First-principles data

Compound, Symmetry, System, Theory, Remark, Electron affinity [eV], experimental value
HgZnTe2 (11-20) surface, "R3m, No. 160", 6.7 Å thin film, GGA-PBEsol, -, 4.0, -
Sc4GaN5 (110) surface, "C2/m, No. 12", 5.9 Å thin film, GGA-PBE, -, 2.4, -
InTaO4, -, "(001) film, about 8 Å thick, with Te for the outermost O", revTPSS, -, 4.5, -
GeAsSe, -, "neutral Se monovacancy (VSe) in a sheet, 24-atom simulation cell", HSE, doubtful, 4.2, -
zinc-blende GaP, F-43m, "(110) surface, 13.5 Å film", GGA-PBEsol, -, 4.5, "electron affinity 3.45 eV (single crystal, (110) face, cleaved surface, approximate preliminary value, photoemission)"
PbFCl (11-20) surface, "P63/mmc, No. 194", 6.4 Å thin film, LDA, -, 3.2, -
WSSe, "Cm, No. 8", "freestanding sheet, layer count 2", LDA, doubtful, 4.3, -
zinc-blende ZnS, F-43m, "(110) surface, 15.4 Å film", GGA-PBE, -, 3.8, "electron affinity 3.8 eV ((110) face, photoemission ionisation energy minus band gap)"